Ni3Te2Se4 in No. 12 by GGA-PBEsol => near-Fermi-level density of states (DOS, window half-width ≈ 0.2 eV) 0.545 states/eV per atom, Voigt–Reuss–Hill shear modulus 42.83 GPa, isotropic Young's modulus in the Voigt–Reuss–Hill (VRH) scheme 112.2 GPa, Poisson's ratio (Voigt–Reuss–Hill average) 0.309, longitudinal acoustic velocity (polycrystalline average) 4.574 km s⁻¹, speed of sound (shear waves, polycrystal) 2.402 km s⁻¹
Mg2La3Ag in P4/mmm by HSE => near-Fermi-level density of states (DOS, window half-width ≈ 0.2 eV) 0.805 states/eV per atom
Ti2Ta2NbRu5 in P4/mmm by HSE => near-Fermi-level density of states (DOS, window half-width ≈ 0.2 eV) 0.323 states/eV per atom
BiCuSr in No. 160 by r²SCAN => near-Fermi-level density of states (DOS, window half-width ≈ 0.2 eV) 0.133 states/eV per atom
Ni3Si4(010) surface in No. 12, 9.0 Å thick by MS1 => near-Fermi-level density of states (DOS, window half-width ≈ 0.2 eV) 0.412 states/eV per atom
Cu7Ag2(100) surface in No. 12, 10.4 Å thick by GGA-PBEsol => near-Fermi-level density of states (DOS, window half-width ≈ 0.2 eV) 0.297 states/eV per atom
Al2CuAu7 in No. 139 by HSE => near-Fermi-level density of states (DOS, window half-width ≈ 0.2 eV) 0.244 states/eV per atom
Ag2PtY(100) surface in No. 139, 8.0 Å thick by GGA-PBEsol => near-Fermi-level density of states (DOS, window half-width ≈ 0.2 eV) 0.546 states/eV per atom
RhKF6(11-20) surface in No. 148, 11.2 Å thick by GGA-PBEsol => near-Fermi-level density of states (DOS, window half-width ≈ 0.2 eV) 0.897 states/eV per atom, spin polarization ratio near the Fermi energy -99.99 %, highest spin magnetic moment among all atomic sites 1.048 μ_B
InCu2Hf(110) surface in No. 225, 6.7 Å thick by GGA-PBEsol => near-Fermi-level density of states (DOS, window half-width ≈ 0.2 eV) 0.675 states/eV per atom
BiAuSr(11-20) surface in No. 187, 11.9 Å thick by GGA-PBEsol => near-Fermi-level density of states (DOS, window half-width ≈ 0.2 eV) 0.356 states/eV per atom
Ga4Co5Ge(110) surface in No. 123, 8.0 Å thick by HSE => near-Fermi-level density of states (DOS, window half-width ≈ 0.2 eV) 0.181 states/eV per atom, spin polarization ratio near the Fermi energy 35.90 %, highest spin magnetic moment among all atomic sites 1.809 μ_B
Bi2Ir(110) surface in No. 12, 7.8 Å thick by TM => near-Fermi-level density of states (DOS, window half-width ≈ 0.2 eV) 0.575 states/eV per atom
ZnPdLa2(100) surface in No. 11, 11.1 Å thick by HSE => near-Fermi-level density of states (DOS, window half-width ≈ 0.2 eV) 0.900 states/eV per atom
AgAuPt2Sc4(11-20) surface in No. 166, 9.3 Å thick by r²SCAN => near-Fermi-level density of states (DOS, window half-width ≈ 0.2 eV) 0.805 states/eV per atom
Ag2MgTeSe4(110) surface in No. 74, 13.9 Å thick by optB86b-vdW => near-Fermi-level density of states (DOS, window half-width ≈ 0.2 eV) 0.410 states/eV per atom
CoZrSi(010) surface in No. 11, 3.8 Å thick by r²SCAN => near-Fermi-level density of states (DOS, window half-width ≈ 0.2 eV) 0.561 states/eV per atom
ZrY2As3(110) surface in No. 139, 8.4 Å thick by HSEsol => near-Fermi-level density of states (DOS, window half-width ≈ 0.2 eV) 0.235 states/eV per atom
MgHf2Ni4Al in P-3m1, (11-20) surface, 10.3 Å film by HSEsol => near-Fermi-level density of states (DOS, window half-width ≈ 0.2 eV) 0.474 states/eV per atom
AlCu2, thin film exposing the (001) face, thickness ≈ 8 Å, indexed as {0001} in the underlying hexagonal cell, In substituted for the outermost Al by TM => near-Fermi-level density of states (DOS, window half-width ≈ 0.2 eV) 0.361 states/eV per atom
Mg4Sc5Rh in P4/mmm by HSE (remark: doubtful) => near-Fermi-level density of states (DOS, window half-width ≈ 0.2 eV) 0.506 states/eV per atom
InTi4, thin film exposing the (010) face, approximately 8 Å in thickness, {001}-oriented with respect to the parent tetragonal axes by WC (remark: doubtful: the cells may be in different spin or electronic states, so their differences needn't come from the stated change) => near-Fermi-level density of states (DOS, window half-width ≈ 0.2 eV) 1.788 states/eV per atom
Ga4Ir5Ru(101) surface in No. 123, 11.2 Å thick by HSE => near-Fermi-level density of states (DOS, window half-width ≈ 0.2 eV) 0.414 states/eV per atom
AgPt2 in No. 164 by HSE => near-Fermi-level density of states (DOS, window half-width ≈ 0.2 eV) 0.674 states/eV per atom, average electron speed at the Fermi level 6.569 10⁵ m/s
SnRhSr in No. 129 by MS-PBEl => near-Fermi-level density of states (DOS, window half-width ≈ 0.2 eV) 0.732 states/eV per atom
ordered GaP0.5Sb0.5, thin film exposing the (010) face, thickness ≈ 7 Å, indexed as {11-20} in the underlying hexagonal cell, Al substituted for the outermost Ga by r²SCAN (remark: doubtful) => near-Fermi-level density of states (DOS, window half-width ≈ 0.2 eV) 0.418 states/eV per atom
ordered Mg2.5Zn0.5Ag2 in No. 123 by MGGAC => near-Fermi-level density of states (DOS, window half-width ≈ 0.2 eV) 0.241 states/eV per atom
PuSb (plutonium antimonide) in No. 225 by mTASK => near-Fermi-level density of states (DOS, window half-width ≈ 0.2 eV) 2.228 states/eV per atom, average electron speed at the Fermi level 1.223 10⁵ m/s, spin polarization ratio near the Fermi energy 94.36 %, highest spin magnetic moment among all atomic sites 5.178 μ_B; vs expt.: ordered moment = 0.75 μB (single crystal, for Pu, neutron diffraction)
Pt2Ta(110) surface in No. 139, 9.5 Å thick by r2SCAN+SOC => near-Fermi-level density of states (DOS, window half-width ≈ 0.2 eV) 0.528 states/eV per atom
Al3CoTi4(010) surface in No. 8, 4.5 Å thick by r2SCAN+rVV10 => near-Fermi-level density of states (DOS, window half-width ≈ 0.2 eV) 0.531 states/eV per atom, spin polarization ratio near the Fermi energy 24.10 %, highest spin magnetic moment among all atomic sites 1.724 μ_B
Ni3La2Si2 in No. 12 by GGA-PBEsol => near-Fermi-level density of states (DOS, window half-width ≈ 0.2 eV) 0.706 states/eV per atom, Voigt–Reuss–Hill shear modulus 36.49 GPa, isotropic Young's modulus in the Voigt–Reuss–Hill (VRH) scheme 98.25 GPa, Poisson's ratio (Voigt–Reuss–Hill average) 0.346, longitudinal acoustic velocity (polycrystalline average) 4.712 km s⁻¹, speed of sound (shear waves, polycrystal) 2.285 km s⁻¹
PdPt2Co(110) surface in No. 123, 5.7 Å thick by GGA-PBEsol => near-Fermi-level density of states (DOS, window half-width ≈ 0.2 eV) 1.385 states/eV per atom, spin polarization ratio near the Fermi energy -33.74 %, highest spin magnetic moment among all atomic sites 2.057 μ_B